When YGaN2 (P3m1) is calculated with PET-MAD-S 1.6 (machine-learned potential) (remark: without LO-TO splitting), the ω_max(Γ) is 664 cm⁻¹.

We ran mBJ on Pb2ZrSnO6 (Pmm2) (uniaxial strain ε = -0.75% along [100]) and found that its CBM effective mass is 0.39 m_0.

We ran GFN1-xTB (tight binding) on 4H-silicon (P63/mmc) and found that its orientationally averaged effective hole mass (harmonic average) is 0.409 m_0. Measurements on Si (phase not stated) find a hole mass of 0.16 m_e (smallest effective mass).

When BeZn3Te4 (Cm) (Cm chemical order, 46% hetero-pairs) is calculated with PBE, the E_form is -0.43 eV/atom.

We ran r²SCAN on ordered W0.5Mo0.5N (Pmc21) (+3% (100) biaxial strain) and found that its lattice parameter along the a axis is 2.807 angstrom, its cell parameter along the b axis is 5.164 angstrom, its length of lattice vector c is 5.828 angstrom, its crystallographic density D_x is 12.10 g cm⁻³, its average nearest-neighbor distance is 2.190 angstrom and its shortest center-to-vertex distance in the Mo coordination polyhedron is 2.220 angstrom.

When ReSSe (R3m) (on the lattice of WSSe) is calculated with LDA (VWN), the density of states N(E) averaged over approximately E_F ± 0.2 eV is 0.880 states/eV per atom and the mean Fermi velocity ⟨v_F⟩ is 2.751 10⁵ m/s.

We ran r²SCAN on TiTaRu2 (Fm-3m) and found that its mean atomic volume is 15.1 Å3/atom.

When zinc-blende copper(I) iodide (-2.25% biaxial strain in (111), no Poisson relaxation) is calculated with r²SCAN, the calculated bandgap energy is 1.74 eV. As measured, unstrained CuI (F-43m) has a band gap of 2.9 eV (298 K, direct).

We ran r2SCAN+D3(BJ)-ATM on Nb3WO8 (C2/m) (-2.25% biaxial strain in (001), no Poisson relaxation) and found that its density of states N(E) averaged over approximately E_F ± 0.4 eV is 0.396 states/eV per atom.

When ThSn (Pm-3m) is calculated with r²SCAN, the mean atomic volume is 29.2 Å3/atom.

We ran PW91 on TaNb2CN2 (P-6m2) (+3% (0001) biaxial strain) and found that its density of states N(E) averaged over approximately E_F ± 0.2 eV is 0.428 states/eV per atom.

When ilmenite-type lithium niobate (+2.4% biaxial strain in (0001), no Poisson relaxation) is calculated with HSE06@PBE, the calculated bandgap energy is 5.86 eV. In the lab, unstrained LiNbO3 (R3c) shows a band gap of 4.19 eV (ultraviolet reflectivity).

We ran PBE on face-centered cubic silver and found that its mean Fermi velocity ⟨v_F⟩ is 13.92 10⁵ m/s, its polycrystalline shear modulus in the Voigt-Reuss-Hill approximation is 27.98 GPa, its isotropic Young's modulus in the Voigt–Reuss–Hill (VRH) scheme is 76.31 GPa, its elastic stiffness c11 is 113.2 GPa, its elastic stiffness c12 is 83.08 GPa and its elastic stiffness c44 is 42.37 GPa. In experiments on Ag (Fm-3m), the shear modulus is 30 GPa (fcc), the Young's modulus is 75.8 GPa (fcc, average), the C11 is 122 GPa (fcc), the C12 is 89.7 GPa (fcc, single crystal, 298 K) and the C44 is 45.5 GPa (single crystal, 298 K).

We ran PET-MAD-S 1.6 (machine-learned potential) on Mg2Cd2HgTe5 (R3m) (remark: without LO-TO splitting) and found that its ω_max(Γ) is 278 cm⁻¹.

When ordered Ga0.5Al0.5 (R-3m) is calculated with PET-OMat-S (machine-learned potential), the mean atomic volume is 17.5 Å3/atom.

When ordered Hf0.25Zr0.75Si (Pm) (in the HfTi3Si4 lattice) is calculated with LAK, the density of states N(E) averaged over approximately E_F ± 0.2 eV is 0.193 states/eV per atom.

When Sr5V3Ni2O15 (P-3m1) is calculated with r²SCAN, the net magnetic moment μ is 0.12 μB per atom.

We ran PET-OMat-S (machine-learned potential) on PtNi2Cu4 (R3m) and found that its mean atomic volume is 12.2 Å3/atom.

When ordered CdSe0.4Te0.6 (I-4m2) is calculated with PBE, the mean atomic volume is 33.7 Å3/atom.

When L12 AuCu3 (uniaxial strain ε = +2% along [001]) is calculated with PBEsol (remark: without LO-TO splitting), the ω_max(Γ) is 225 cm⁻¹.

When LuTa3O9 (P21/m) (-2.25% biaxial strain in (100), no Poisson relaxation) is calculated with PBEsol, the energy relative to the unstrained structure is 15.68 meV/atom and the average in-plane stress (tensile positive) is -9.155 GPa.

We ran PBEsol on cementite-type tricobalt carbide and found that its lattice parameter along the a axis is 4.877 angstrom, its cell parameter along the b axis is 6.586 angstrom, its length of lattice vector c is 4.358 angstrom, its crystallographic density D_x is 8.958 g cm⁻³, its average nearest-neighbor distance is 1.929 angstrom and its shortest center-to-vertex distance in the C coordination polyhedron is 1.905 angstrom. In experiments on it, a = 4.993, b = 6.707, c = 4.444 Å (diffraction reference data, on the paper's own axes) and the density is 8.4 g/cm³.

When W2Mo2S3Se5 (P3m1) (-1% (0001) biaxial strain) is calculated with GLLB-SC, the orientationally averaged effective hole mass (harmonic average) is 1.066 m_0.

When ordered Sn3P0.5As1.5 (R-3m) is calculated with r2SCAN+D3(BJ) (remark: doubtful: the k-mesh, or the interpolation on it, may be too coarse), the density of states N(E) averaged over approximately E_F ± 0.2 eV is 0.266 states/eV per atom.

When cubic chromium nitride is calculated with PBEsol (remark: not the ground state), the net magnetic moment μ is 0.87 μB per atom.

When In3SbP2 (I-4m2) (-1% (110) biaxial strain) is calculated with r²SCAN, the minimum optical phonon frequency ω_min at the Γ point (imaginary modes negative) is 44.26 cm⁻¹.

When zinc-blende gallium phosphide (+4.5% [110]/[001] shear strain) is calculated with PBE+D3(BJ) (remark: without LO-TO splitting), the ω_max(Γ) is 369 cm⁻¹. In experiments on unstrained GaP (F-43m), the highest zone-centre phonon is 364.2 cm⁻¹ (far-infrared ellipsometry).

When ordered GaP0.5As0.5 (P3m1) is calculated with PBE, the minimum optical phonon frequency ω_min at the Γ point (imaginary modes negative) is 64.66 cm⁻¹.

When Ti2AuCuSi4 (P-4m2) is calculated with PBE (remark: doubtful: it includes the strain energy of another functional's geometry), the E_form is -0.36 eV/atom.

We ran PET-OMat-S (machine-learned potential) on antiperovskite Sc3BPb and found that its E_form is -0.52 eV/atom.

We ran PBEsol on nickel orthotellurate (R3) (-1% (0001) biaxial strain) and found that its highest spin moment of any atom is 1.451 Bohr magnetons, its energy relative to the unstrained structure is 2.053 meV/atom and its average in-plane stress (tensile positive) is -3.003 GPa. Experimentally, unstrained Ni3TeO6 (R3) has an ordered moment of 2.03 μB (for Ni, neutron powder diffraction).

We ran WC on cubic vanadium nitride and found that its density of states N(E) averaged over approximately E_F ± 0.2 eV is 0.838 states/eV per atom and its mean Fermi velocity ⟨v_F⟩ is 4.354 10⁵ m/s.